Simulation summary

Calculations on O1 Sc2 Y2 (space group P4/mmm) (at a pressure of 4 GPa) with r²SCAN-L yield a DOS near EF (about ±0.2 eV) of 1.060 states/eV per atom.

With HISS, we obtain for Ni1 Ta5 W4 (space group P4/mmm) a DOS near EF (about ±0.2 eV) of 0.593 states/eV per atom.

Calculations on L12 FePd3 (space group Pm-3m) (at 5 GPa) with HSEsol yield a DOS near EF (about ±0.2 eV) of 0.313 states/eV per atom, a spin polarization near the Fermi level of -51.52 % and a maximum site-projected spin moment of 3.798 Bohr magnetons. When FePd3 (Cu3Au type, Pm-3m) at ambient pressure is measured, the ordered moment is 2.73 μB (for Fe, 300 K, neutron diffraction and magnetization).

With BEEF-vdW, we obtain for YPtAlGe (space group Cmcm) (-1.5% biaxial strain in the (001) plane) a DOS near EF (about ±0.2 eV) of 0.474 states/eV per atom, a ΔE vs. the undeformed cell of 4.454 meV atom⁻¹ and an average of the two in-plane principal stresses (tension taken as positive) of -2.443 GPa.

With LDA, we obtain for Au3 Co3 Mn2 (space group Pmmm) a DOS near EF (about ±0.2 eV) of 1.111 states/eV per atom, a spin polarization near the Fermi level of -37.69 % and a maximum site-projected spin moment of 3.219 Bohr magnetons.

Calculations on Co1 Ru3 Ta1 Ti3 (space group P4mm) with PBEsol yield a DOS near EF (about ±0.2 eV) of 0.574 states/eV per atom, a spin polarization near the Fermi level of 17.13 %, a maximum site-projected spin moment of 1.131 Bohr magnetons, a spin-orbit-induced magnetic anisotropy energy (positive for an easy axis) of -0.022 meV atom⁻¹, a MAE density (easy axis if positive) of -0.250 MJ/m³ and an element-resolved orbital moment for the most magnetic element of 0.077 Bohr magnetons.

With vdW-DF2, we obtain for N1 V2 Zr1 (space group P4/nmm) a DOS near EF (about ±0.2 eV) of 0.945 states/eV per atom.

With r2SCAN, we obtain for Ir5 Pd1 (space group P-3m1) a DOS near EF (about ±0.2 eV) of 0.989 states/eV per atom.

Calculations on CrN (chromium nitride) (space group P63/mmc) (uniaxially strained by -3% along [1-100]) with rSCAN yield a DOS near EF (about ±0.2 eV) of 0.644 states/eV per atom.

With HSE06, we obtain for Ga2 Li2 Mg1 Sr1 (space group P-3m1) a DOS near EF (about ±0.2 eV) of 0.350 states/eV per atom.

Calculations on Bi1 Th1 (space group R-3m) (uniaxial strain ∥ [0001]: +2%, transverse dimensions constant) with PBEsol yield a DOS near EF (about ±0.2 eV) of 1.045 states/eV per atom, an average band velocity magnitude at EF of 5.651 10⁵ m/s and a uniaxial tensile stress (negative in compression) of 2.427 GPa.

With HSE12, we obtain for Cu2 In3 Si2 (space group C2/m) (remark: doubtful: it relaxed to a cell whose proportions differ from the given one's by over 8%) a DOS near EF (about ±0.2 eV) of 0.308 states/eV per atom.

With LDA, we obtain for body-centered cubic tin a DOS near EF (about ±0.2 eV) of 0.593 states/eV per atom and an average band velocity magnitude at EF of 14.36 10⁵ m/s.

Calculations on Co1 S6 Ti3 (space group R-3) with mBEEF yield a DOS near EF (about ±0.2 eV) of 0.531 states/eV per atom.

Calculations on NbS (space group P-6m2) with SCAN+rVV10 yield a DOS near EF (about ±0.2 eV) of 0.590 states/eV per atom and an average band velocity magnitude at EF of 5.959 10⁵ m/s.

Calculations on Ba1 Co1 P2 V1 (space group I-4m2) (at a pressure of 6 GPa) with r2SCAN yield a DOS near EF (about ±0.2 eV) of 0.614 states/eV per atom, a spin polarization near the Fermi level of -21.83 % and a maximum site-projected spin moment of 1.204 Bohr magnetons.

With HSE06, we obtain for Cd5 S3 Se1 Te1 (space group R3m) a DOS near EF (about ±0.2 eV) of 0.086 states/eV per atom.

With r2SCAN, we obtain for In2 Rh2 Sn1 (space group P-3m1) a DOS near EF (about ±0.2 eV) of 0.410 states/eV per atom, an arithmetic mean of the Voigt and Reuss shear moduli of 55.11 GPa, a Young's modulus (Voigt–Reuss–Hill average) of 145.6 GPa, a c11 of 205.9 GPa, a c12 of 103.0 GPa and a c13 of 95.14 GPa.

With LDA, we obtain for Al3 Ba1 Mg1 (space group I-4m2) a DOS near EF (about ±0.2 eV) of 0.354 states/eV per atom.

With r²SCAN-L, we obtain for In1 Pd3 Zn2 (space group P4/mmm) (uniaxially strained by -2.4% along [100]) a DOS near EF (about ±0.2 eV) of 0.339 states/eV per atom.

With LDA, we obtain for B1 C2 V6 (space group R-3) ((0001) biaxial strain, ε = +0.5%) a DOS near EF (about ±0.2 eV) of 0.861 states/eV per atom.

With vdW-DF-cx, we obtain for Fe2 Ni3 Pt1 Re4 (space group P4mm) a DOS near EF (about ±0.2 eV) of 1.032 states/eV per atom, a spin polarization near the Fermi level of 8.97 % and a maximum site-projected spin moment of 1.948 Bohr magnetons.

With PBEsol+SOC, we obtain for Cu2Sb-type manganese aluminum germanide ((001) biaxial strain, ε = -2.25%) a DOS near EF (about ±0.2 eV) of 0.501 states/eV per atom, a maximum site-projected spin moment of 1.900 Bohr magnetons and a maximum absolute local orbital moment of 0.020 Bohr magnetons. In experiments on unstrained MnAlGe (P4/nmm), the ordered moment is 1.4 μB (powder, for Mn, neutron diffraction).

Calculations on Nb1 V5 W4 (space group P4/mmm) with WC (remark: doubtful) yield a DOS near EF (about ±0.2 eV) of 1.003 states/eV per atom.

Calculations on As1 Ga4 N1 Sb2 (space group P3m1) with PBEsol yield a DOS near EF (about ±0.2 eV) of 0.231 states/eV per atom.

With PBEsol, we obtain for C4 Mo1 V3 (space group I4/mmm) a DOS near EF (about ±0.2 eV) of 0.546 states/eV per atom, an arithmetic mean of the Voigt and Reuss shear moduli of 222.2 GPa, a Young's modulus (Voigt–Reuss–Hill average) of 546.5 GPa, a c11 of 720.4 GPa, a c12 of 145.1 GPa and a c13 of 145.9 GPa.

Calculations on Cr2 Mo3 (space group P4/mmm) (uniaxially strained by +1.2% along [001]) with PBEsol yield a DOS near EF (about ±0.2 eV) of 0.657 states/eV per atom, a ΔE vs. the undeformed cell of 2.177 meV atom⁻¹ and a uniaxial tensile stress (negative in compression) of 4.510 GPa.

Calculations on As1 Mn1 Sr1 (space group P4/nmm) (at a pressure of 4.5 GPa) with LDA yield a DOS near EF (about ±0.2 eV) of 0.579 states/eV per atom, a spin polarization near the Fermi level of -28.79 % and a maximum site-projected spin moment of 1.739 Bohr magnetons.

Calculations on Pt2 Si3 (space group P63/mmc) with PBEsol yield a DOS near EF (about ±0.2 eV) of 0.290 states/eV per atom.

With PBEsol, we obtain for Ag1 Al1 Sc1 Zn1 (space group F-43m) (fixed ScCuZnAl cell) a DOS near EF (about ±0.2 eV) of 0.281 states/eV per atom, an average band velocity magnitude at EF of 8.157 10⁵ m/s, an arithmetic mean of the Voigt and Reuss shear moduli of 53.83 GPa, a Young's modulus (Voigt–Reuss–Hill average) of 144.7 GPa, a c11 of 186.9 GPa and a c12 of 139.0 GPa.

Calculations on Co2 Ge3 Hf2 Si1 (space group Amm2) with r²SCAN+rVV10 yield a DOS near EF (about ±0.2 eV) of 0.412 states/eV per atom.

With r2SCAN, we obtain for Al1 Mo2 Nb3 (space group P4/mmm) a DOS near EF (about ±0.2 eV) of 0.545 states/eV per atom, an arithmetic mean of the Voigt and Reuss shear moduli of 76.39 GPa, a Young's modulus (Voigt–Reuss–Hill average) of 202.3 GPa, a c11 of 331.4 GPa, a c12 of 125.2 GPa and a c13 of 132.2 GPa.